compound & space group & case & method & remark & result & experimental value \\
\hline
ScWN$_3$ & R3c, no. 161 & - & SevenNet-0 (machine-learned potential) & - & energy of formation -1.00 eV/atom & - \\
GaNbO$_4$ & Pnc2, no. 30 & - & GGA-PBEsol & - & bulk modulus 189 GPa & - \\
GePb$_2$Si$_2$C$_4$Sn & P1, no. 1 & +0.5% axial strain in the [001] direction & HSE06 hybrid DFT & - & lowest optical phonon at the zone centre (negative if imaginary) 91.64 cm⁻¹ & - \\
MoWNi$_8$ & P4/m, no. 83 & - & LDA (VWN) & - & density of states within about 0.4 eV of the Fermi level 1.020 states/eV per atom & - \\
NaCdPO4 & I-4 & +1.5% biaxial strain in the (100) plane & r2SCAN meta-GGA & - & static permittivity 5.7 & - \\
CsAuH$_2$ & R-3m, no. 166 & - & r2SCAN meta-GGA & doubtful: it relaxed to a cell whose proportions differ from the given one's by over 8% & volume 28.6 Å³/atom & - \\
Te2Se & R3m & -2.4% biaxial strain in the (0001) plane & r2SCAN+D3(BJ) & - & energy relative to the unstrained cell 9.453 meV/atom; mean in-plane stress, positive in tension -2.108 GPa & - \\
AgGaSe$_2$ & P-4m2, no. 115 & - & evGW0@r2SCAN & - & calculated smallest direct gap 0.890 eV & AgGaSe2 (I-42d): band gap = 1.7 eV (optical absorption edge) \\
Ba$_2$EuCaMg$_2$ & I4/mmm, no. 139 & - & HSE06 hybrid DFT & not the ground state & net moment 1.25 μB/atom & - \\
CaAg$_3$Ga$_2$ & Cmmm, no. 65 & (001) plane strained biaxially by +2% & rev-vdW-DF2 & - & volume 20.4 Å³/atom & - \\
NaScO2 & P63/mmc & - & HSE06+BSE & - & binding energy of the lowest direct exciton 0.990 eV; energy of the lowest bright exciton 5.232 eV; refractive index at 589 nm with excitons 2.049 & - \\
Al3P2As & P-4m2 & at 1 GPa & PET-OMat-S+D3(BJ) (machine-learned potential) & - & volume 20.8 Å³/atom & - \\
Ga$_5$P$_2$As$_3$ & Cm, no. 8 & under 6 GPa pressure & GGA-PBEsol & - & volume 20.2 Å³/atom & - \\
Ba5TeSe4 & Immm & - & SCAN+rVV10 & doubtful & mean electron mass 0.42 m_e & - \\
BaMgCu & P-6m2, no. 187 & - & GGA-PBEsol & - & elastic constant C13 20.28 GPa; elastic constant C33 28.27 GPa; elastic constant C44 11.96 GPa; Drude plasma energy (mean over directions) 4.215 eV; Drude plasma energy (in the basal plane) 4.562 eV; Drude plasma energy (along c) 3.418 eV & - \\
Mg$_2$Zn$_2$S$_3$Se & Pm, no. 6 & -1.6% axial strain in the [010] direction & r2SCAN-L & - & volume 21.6 Å³/atom & - \\